{"compound": "trigonal ordered W0.5Mo0.5SeTe", "space_group": "P3m1", "system": "-0.75% axial strain in the [11-20] direction", "method": "DFT-LDA", "remark": "doubtful", "electron effective mass m* [m₀]": 0.57}
{"compound": "C40 vanadium disilicide", "method": "r2SCAN meta-GGA", "DOS within ~0.2 eV of EF [states/eV per atom]": 0.549}
{"compound": "MnFePd3Ni3", "space_group": "P-4m2", "method": "PET-OMat-S (machine-learned potential)", "volume per atom [Å³/atom]": 13.0}
{"compound": "CsCl-type ruthenium aluminide", "system": "pressure: 3 GPa", "method": "SCAN", "DOS within ~0.2 eV of EF [states/eV per atom]": 0.745, "average electron speed at the Fermi level [10⁵ m/s]": 5.906}
{"compound": "orthorhombic ordered Cd0.25Mg0.25Hg0.5S0.25Te0.75", "space_group": "Amm2", "method": "DFT (PBE)", "theoretical density [g cm⁻³]": 5.937, "mean nearest-neighbor separation [Å]": 2.705, "unit-cell edge length a [Å]": 9.160, "lattice constant b [Å]": 9.098, "lattice parameter c [Å]": 12.79}
{"compound": "trigonal WSSe", "space_group": "P-3m1", "method": "GW (G₀W₀@PBE)", "remark": "doubtful", "calculated minimum direct band gap [eV]": 2.379, "observed": "WSSe (alloy, P63/mmc): optical gap = 1.77 eV (1 layer, micro-photoluminescence peak)"}
{"compound": "tetragonal Ba2InSbO6", "space_group": "P4/mmm", "method": "DFT (PBEsol)", "heat of formation [eV per atom]": -2.17}
{"compound": "rhombohedral YIn3N4", "space_group": "R-3m", "system": "in the YSc3N4 lattice", "method": "DFT (PBEsol)", "mean nearest-neighbor separation [Å]": 2.283, "mean bond length between the In site and its 6 nearest neighbours [Å]": 2.281}